## Ba3Re2Os4P6 in I4/mmm
DFT-r2SCAN results
formation energy: -0.75 eV per atom

## NaLa₈H₈S₆ in R3m, rhombohedral
DFT-r2SCAN results
formation energy: -1.57 eV per atom

## 10^19 cm⁻³ Nb-doped MoS₂ from growth at 700 °C and anion share 0.1
VASP (PBEsol with hybrid band edges) results
remark: an upper limit
log₁₀ of the charge carried by compensating defects in e per cm³: 12

## LiZrTe₂ in P3̄m1, trigonal
r2SCAN+rVV10 results
V/N: 24.7 A^3/atom

## dicobalt phosphide (Co₂P) in Fm3̄m, cubic, (331) slab, no spin
DFT-PBE results
work function: 4.58 eV

## ZnTe, doped with 10^18.9 cm⁻³ P and 10^17.5 cm⁻³ S, grown at 900 °C with anion share 0.5
HSE (33% exact exchange) defect energies in mass action results
remark: in holes, at the solubility limit
log10 of the doping limit in cm⁻³: 19.07

## RbScO2 in R-3m
DFT-r2SCAN results
V/N: 14.6 A^3/atom
experimental value: RbScO2 (P63/mmc): volume = 14.63 Å³/atom (diffraction)

## Tl₅GaS₄ in P1̄, triclinic
DFT-HSE06 results
calculated VBM–CBM gap: 1.55 eV